Simulation summary

## monoclinic Sr8RhAg2 (No. 12)
r2SCAN+rVV10 results
calculated band gap: 0.00 eV

## RbLiAmO3 (Cmcm)
HSE results
calculated band gap: 1.31 eV

## hexagonal Mg3CuAg2In3 (No. 189)
r²SCAN results
calculated band gap: 0.00 eV

## hexagonal NaBa4Ru3O12 (No. 186)
HSE results
calculated band gap: 2.30 eV

## monoclinic La3CuSe6 (No. 11)
HSE results
calculated band gap: 1.75 eV

## orthorhombic CaMgCu10 (No. 47)
r²SCAN results
calculated band gap: 0.00 eV

## monoclinic Na2CuSbS3 (No. 14)
HSE results
calculated band gap: 2.13 eV
expt.: band gap 1.8 eV (monoclinic Na2CuSbS3 type, powder, diffuse reflectance spectroscopy)

## KNaCmNbO5 (P4/nmm)
HSE results
calculated band gap: 4.19 eV

## hexagonal Cs2Ni3S4 (No. 194)
HSE results
calculated band gap: 2.38 eV

## CsNpBr4 (Cmcm)
HSE results
calculated band gap: 3.75 eV

## vacancy-ordered double perovskite Cs2TeI6
HSE results
calculated band gap: 1.77 eV
expt.: optical gap 1.59 eV (approximate, UV-visible diffuse reflectance)

## Ba2CuZrS5 (Cmc21)
HSE results
calculated band gap: 0.00 eV

## orthorhombic LaPr2SmO4Se3 (No. 38)
HSE results
remark: 4f levels left out
calculated band gap: 2.29 eV

## rhombohedral SrRuF6 (No. 166)
HSE results
calculated band gap: 2.47 eV

## Ni2VAl (P4/mmm)
r²SCAN results
calculated band gap: 0.00 eV
expt.: Ni2VAl (Heusler, Fm-3m): band gap 0 eV (a metal, no gap)

## monoclinic C14H19N3 (No. 4)
HSE results
calculated band gap: 4.30 eV

## tetragonal CsNaH2 (No. 129)
HSE results
calculated band gap: 3.69 eV

## ZrIrP (Pnma)
HSE results
calculated band gap: 0.00 eV

## CdMnGa4S8 (P-4)
HSE results
calculated band gap: 3.36 eV

## NaCrW2O8 (P2/c)
HSE results
calculated band gap: 3.46 eV

## monoclinic RbTiVS4 (No. 8)
HSE results
calculated band gap: 1.13 eV

## rhombohedral TiNb2Se2S4 (No. 160)
r2SCAN+rVV10 results
calculated band gap: 0.00 eV

## triclinic V3O4F2 (No. 2)
HSE results
calculated band gap: 1.74 eV

## tetragonal Na2AgPSe4 (No. 82)
HSE results
calculated band gap: 1.83 eV